Computed values

We ran LDA on Sc2YAlN4 (scandium yttrium aluminum nitride) (C2/m, no. 12) (on the lattice of Sc2InAlN4) (remark: doubtful: the gap is so narrow that the bands may be crossed or inverted) and found that its calculated band gap is 0.03 eV.
We ran PBE+D3(BJ) on cuprite (cuprous oxide) and found that its calculated band gap is 0.45 eV. Experimentally, Cu2O (Pn-3m) has a band gap of 2.17 eV (cuprite, single crystal, 1.2 K, optical absorption).
When tantalum pentoxide (Cmmm, no. 65) (-2% uniaxial strain along [010]) is calculated with LDA, the calculated band gap is 1.95 eV. In experiments on unstrained Ta2O5 (Amm2), the band gap is 4.0 eV (powder, diffuse reflectance).
When Cd2Pb2S3Se (P3m1) (on the lattice of Cd2Hg2S3Se) is calculated with PBE0, the calculated band gap is 2.02 eV.
When RbAu3Se2 (rubidium gold selenide) (P-3m1, no. 164) (+3.6% biaxial strain in the (0001) plane) is calculated with GW (G0W0@PBE), the calculated band gap is 2.03 eV.
We ran GW (G0W0@PBE) on 2H-aluminum phosphide and found that its calculated band gap is 2.75 eV. In the lab, AlP (F-43m) shows a band gap of 2.45 eV (300 K).
When zinc-blende ZnS (F-43m, no. 216) is calculated with HSE06@PBE, the calculated band gap is 3.16 eV. In experiments on it, the band gap is 3.54 eV (β, 300 K).
We ran HSE03 on lithium orthotitanate (Cmcm, no. 63) (+1% uniaxial strain along [001]) (remark: doubtful: the step to a band edge, which was taken from another method's bands, may not hold here) and found that its calculated band gap is 6.04 eV.
When cadmium metasilicate (C2/m, no. 12) (-4.5% biaxial strain in the (100) plane) is calculated with HSE06@PBE, the calculated band gap is 3.80 eV. Experimentally, unstrained CdSiO3 (P21/c) has a band gap of 5.1 eV (powder, 10 K, synchrotron UV-VUV luminescence excitation edge).
When O'3-sodium nickel oxide (C2/m, no. 12) (-3.6% biaxial strain in the (001) plane) is calculated with r2SCAN (remark: doubtful: the gap is so narrow that the bands may be crossed or inverted), the calculated band gap is 0.09 eV.
When GeO8SiSn2 (P1, no. 1) (-1.6% biaxial strain in the (010) plane) is calculated with PBE0, the calculated band gap is 5.04 eV.
We ran SCAN on AsCMg2Y (P4mm, no. 99) (on the lattice of Mg2YCP) and found that its calculated band gap is 0.00 eV.
When AlB5N6 (R32, no. 155) is calculated with PBE0@PBE, the calculated band gap is 5.91 eV.
When α-gallium phosphate (P3121, no. 152) (+2% biaxial strain in the (0001) plane, other dimensions held) is calculated with HSE06@PBE, the calculated band gap is 6.19 eV. In experiments on unstrained GaPO4 (P3121), the band gap is 7.1 eV.
We ran HSE06 on sellaite (magnesium fluoride) (at 5 GPa) and found that its calculated band gap is 9.83 eV. In experiments on MgF2 (P42/mnm) at ambient pressure, the band gap is 12.2 eV.
We ran PBE+D3(BJ) on Bi2SeTe2 (R3m, no. 160) (-0.8% uniaxial strain along [1-100]) and found that its calculated band gap is 0.38 eV. When unstrained Bi2SeTe2 (kawazulite, rhombohedral tetradymite-type, R-3m) is measured, the band gap is 0.28 eV (295 K, infrared transmission).